Calculated properties

Experimentally, Co2B (I4/mcm) has a volume of 8.85 Å³/atom (diffraction). GGA-PBEsol predicts that Co2B in I4/mcm has a V/N of 8.4 Å³/atom.
r²SCAN predicts that SrPd4O8 in R-3m (-3% biaxial strain in the (0001) plane) has a lattice parameter a of 6.015 angstrom, a lattice parameter c of 18.25 angstrom, a crystal density of 5.588 g/cm3, an average distance from each atom to its closest neighbor of 2.068 angstrom, a min. Pd–1NN distance of 2.014 angstrom and a maximum first-shell Pd–neighbour separation r_max of 2.121 angstrom.